Task: estimate the PBEsol result for GaLiCs2H4F2 (C2/m, no. 12) (+2% axial strain along [001] at fixed cross-section).
Answer: static permittivity 9.6

Q: What does PBE give for InSe (Pnnm)?
A: The volume is 28.8 Å³ per atom.

Q: What does PBE+SOC give for a sheet of Mo3TiSe4Te4 (fixed Hf3TiSe4Te4 cell)?
A: The density of states within about 0.2 eV of the Fermi level is 0.626 states/eV per atom.

Measurements on unstrained NaNO2 (Imm2) find an optical gap of 3.14 eV (293.15 K, optical absorption edge).
Q: What does HSE06@PBE give for NaNO2 (Imm2) (+3% shear strain between [001] and [100])?
A: The calculated band gap is 4.40 eV.

Q: What does PET-OMAD-S (machine-learned potential) give for PbZr3O4F6 (Fm-3m) (at 16 GPa)?
A: The volume is 10.7 Å³ per atom.

Task: estimate the LAK result for ordered Cs1.5K0.5AgSb (Pm, no. 6) (-1.5% (001) biaxial strain).
Answer: calculated smallest direct gap 1.405 eV

Q: What does LDA give for Mo2WTaS8 (P3m1, no. 156) (remark: doubtful: it includes the strain energy of another functional's geometry)?
A: The energy of formation is -1.09 eV per atom.

Task: estimate the PBEsol result for Nb2S5 (Pbam, no. 55) (external pressure of 7.5 GPa).
Answer: volume 19.3 Å³ per atom

Task: estimate the PET-OMat-S (machine-learned potential) result for AlB2-type ThSi2.
Answer: energy relative to the I41/amd structure -1.60 meV/atom

Task: estimate the PBE result for ZrRu3Si2Ge2 (Pm) (on the lattice of ZrPt3Si2Ge2).
Answer: density of states within about 0.2 eV of the Fermi level 0.610 states/eV per atom

Task: estimate the MACE-MPA-0+D3(BJ) (machine-learned potential) result for AlGa2P3 (P3m1, no. 156) (+2.4% biaxial strain parallel to (0001), zero out-of-plane strain) (remark: without LO-TO splitting).
Answer: top optical phonon 431 cm⁻¹

Task: estimate the r²SCAN0 result for AlIn4BP6 (P3m1, no. 156).
Answer: calculated band gap 0.94 eV